DFT results

C5H5BrNO4Re [P-1], P = 3 GPa; HSE06+D3(BJ); volume: 11 Å³/atom; vs experimental value: C5H5BrNO4Re (P-1) at ambient pressure: volume 12.58 Å³/atom (293 K, diffraction)
SrSc2S3O [Cmc2_1], ε_biax = +2.25% in the (001) plane; r2SCAN; volume: 20 Å³/atom
bismuth selenide [P-42_1c]; PET-OMAD-S (machine-learned potential); volume: 31 Å³/atom; vs experimental value: Bi2Se3 (R-3m): volume 28.38 Å³/atom (diffraction)
ZrV2Se4Te2 [P3m1], ferromagnetic (10-10) planes stacked antiferromagnetically; rev-vdW-DF2; volume: 23 Å³/atom
L12 Pt3Sn [Pm-3m], +2% uniaxial deformation along [111]; revTPSS; volume: 16 Å³/atom; vs experimental value: unstrained Pt3Sn (Pm-3m): volume 16.00 Å³/atom (diffraction)
orthorhombic strontium stannate [Pnma]; rigid-ion Morse (force field); volume: 13 Å³/atom; vs experimental value: volume 13.07 Å³/atom (diffraction)
GeHf6C6Sn [R3m]; r2SCAN; volume: 17 Å³/atom
SnPd2Te3Se3 [P3m1]; r2SCAN; volume: 25 Å³/atom
C2H6Hg [P2_1/c], P = 1 GPa; HSE06+D3; volume: 10 Å³/atom
BaCdO2 [P4/mmm]; LDA; volume: 17 Å³/atom; vs experimental value: BaCdO2 (Pnma): volume 16.86 Å³/atom (diffraction)
rock-salt CaO [Fm-3m], +1.2% uniaxial strain along [110]; PBEsol; volume: 14 Å³/atom; vs experimental value: unstrained CaO (Fm-3m): volume 13.92 Å³/atom (300 K, diffraction)
silver trifluoride [C2/m]; rev-vdW-DF2; volume: 15 Å³/atom